Calculated properties

crystal & symmetry & system & theory & remark & result & measured \\
\hline
InGaPoSe2 & Cc & - & r2SCAN & - & lowest optical phonon at the zone centre (negative if imaginary) 32.31 cm⁻¹ & - \\
rhombohedral TaSe$_2$ & R-3m & - & HSE06+D3(BJ) & - & density of states within about 0.2 eV of the Fermi level 0.412 states/eV per atom; mean Fermi velocity 6.486 10⁵ m/s & - \\
trigonal Ta$_3$Nb$_2$CN$_4$ & P3m1 & - & r2SCAN & - & volume 11 Å³ per atom & - \\
SnHfSi2O8 & Cmmm & - & PBEsol & - & lowest optical phonon at the zone centre (negative if imaginary) 84.11 cm⁻¹; mean electronic relative permittivity 4.259; mean lattice thermal conductivity at 300 K 14.66 W/(m K); mean lattice thermal conductivity at 300 K with a single isotope of each element 14.87 W/(m K); long-wavelength refractive index (mean over directions) 2.064 & - \\
hexagonal Ta$_2$IrAl$_3$ & P6$_3$/mmc & - & WC & - & density of states within about 0.4 eV of the Fermi level 0.519 states/eV per atom & - \\
monoclinic Ti$_2$HgBr$_4$ & C2/m & - & revTPSS & doubtful: it includes the strain energy of another functional's geometry & formation energy -1.0 eV per atom & - \\
orthorhombic CrCu$_5$ & Cmmm & - & PBEsol & doubtful: it relaxed to a cell whose proportions differ from the given one's by over 8% & magnetic moment 0.0 μB per atom & - \\
CoNi3Fe2 & P2/m & - & r2SCAN & - & lowest optical phonon at the zone centre (negative if imaginary) 120.1 cm⁻¹ & - \\
rhombohedral LaCoH$_6$ & R-3m & -1% isotropic strain within the (0001) plane & HSE06 & - & theoretical smallest direct gap 3.428 eV & - \\
rhombohedral CdHg$_4$Zn$_3$Te$_8$ & R3m & - & Stillinger-Weber (force field) & without LO-TO splitting & highest zone-center phonon 267 cm⁻¹ & - \\
monoclinic Pb$_4$Hg$_2$Se$_3$Te$_3$ & Cm & - & LDA & - & volume 28 Å³ per atom & - \\
beta-WB & - & - & HSE06 & - & volume 10 Å³ per atom & WB (I41/amd): volume = 10.27 Å³/atom (diffraction) \\